First-principles data

At the r²SCAN level, AlPaO4 [I41/amd] shows an enthalpy of formation of -3.61 eV per atom.
At the r2SCAN+rVV10 level, KNa₇(C₂O₄)₄ [P1] shows an enthalpy of formation of -1.67 eV per atom.
At the HSE06+D3 level, ThTi₆S₁₄ [R-3] shows an enthalpy of formation of -1.45 eV per atom.
According to r2SCAN+rVV10, Ba₂SnTe₄ [Ama2] has an enthalpy of formation of -1.30 eV per atom.
According to r2SCAN+rVV10, CsAlTaSi₂N₅ [P3] has an enthalpy of formation of -1.20 eV per atom.
Measurements on InSe (R3m) find a formation enthalpy of -118 kJ/mol (at 298 K). At the HSE06+D3 level, InSe [R3m] shows an enthalpy of formation of -0.60 eV per atom.
According to r2SCAN+rVV10, LiB₂N₂ [Cm] has an enthalpy of formation of -1.10 eV per atom.
According to r2SCANh, Ag₂₃InBAs₇S₃₂ [Cm] has an enthalpy of formation of -0.20 eV per atom.